{"compound": "AlB₄Sb₃As₂", "space_group": "#160", "method": "r2SCAN", "average volume per atom [Å³ per atom]": 18.2}
{"compound": "Ge₂Sn₃ZnO₆", "space_group": "#99", "method": "r2SCAN+rVV10", "average volume per atom [Å³ per atom]": 15.7}
{"compound": "Fe₅In intermetallic", "space_group": "#123", "method": "PBEsol", "average volume per atom [Å³ per atom]": 12.4}
{"compound": "MnGeN₂", "space_group": "#194", "method": "PBEsol", "average volume per atom [Å³ per atom]": 10.4}
{"compound": "uranium cobalt silicide (UCo₅Si₃)", "space_group": "#123", "system": "+0.75% biaxial strain in the (001) plane", "method": "PBEsol", "average volume per atom [Å³ per atom]": 12.4}
{"compound": "Nb5Se4", "space_group": "I4/m", "method": "r2SCAN+D3(BJ)", "average volume per atom [Å³ per atom]": 18.6}
{"compound": "PoPBr", "space_group": "P3m1", "method": "r2SCAN+D3(BJ)", "average volume per atom [Å³ per atom]": 27.8}
{"compound": "molybdenum cobalt silicide (MoCo₃Si₅)", "space_group": "#156", "method": "r2SCAN+rVV10", "average volume per atom [Å³ per atom]": 13.0}
{"compound": "ScIr₂Al intermetallic", "space_group": "#225", "method": "MS2", "average volume per atom [Å³ per atom]": 14.8}
{"compound": "purple plague (AuAl₂)", "space_group": "#225", "system": "+2% biaxial strain in the (111) plane", "method": "MACE-MPA-0 (machine-learned potential)", "average volume per atom [Å³ per atom]": 19.0, "expt.": "unstrained AuAl2 (Fm-3m): volume 18.00 Å³/atom (diffraction)"}
{"compound": "hafnium zirconium titanium selenide (HfZrTiSe₆)", "space_group": "#8", "system": "-1% uniaxial strain along [100]", "method": "rev-vdW-DF2", "average volume per atom [Å³ per atom]": 23.7}
{"compound": "scandium tantalum oxide (ScTaO₄)", "space_group": "#88", "system": "at 20 GPa", "method": "PBEsol", "average volume per atom [Å³ per atom]": 9.7}
{"compound": "niobium tungsten titanium carbide (Nb₃WTi₂C₆)", "space_group": "#164", "method": "PBEsol", "average volume per atom [Å³ per atom]": 10.5}
{"compound": "NbRu2Zn", "space_group": "Fm-3m", "method": "HSE06", "average volume per atom [Å³ per atom]": 14.4}
{"compound": "Zr₂MnIr₂CuAl₂", "space_group": "#42", "method": "r2SCAN", "average volume per atom [Å³ per atom]": 15.2}
{"compound": "sodium uranium oxide (NaUO₃)", "space_group": "#221", "method": "LDA+U", "average volume per atom [Å³ per atom]": 15.7, "expt.": "NaUO3 (Pnma): volume 14.14 Å³/atom (diffraction)"}